How well do first-principles methods describe BaMgPF (P4/nmm)?

Lattice constant a: lab: 4.31 Å (LaOAgS-type (1111) tetragonal, 293 K, powder XRD) | calculated: hybrid DFT (HSE06) 4.313 Å; DFT (r2SCAN) 4.319 Å; r2SCAN+rVV10 4.3 Å
Lattice constant c: lab: 9.503 Å (LaOAgS-type (1111) tetragonal, 293 K, powder XRD) | calculated: hybrid DFT (HSE06) 9.54 Å; DFT (r2SCAN) 9.518 Å; r2SCAN+rVV10 9.435 Å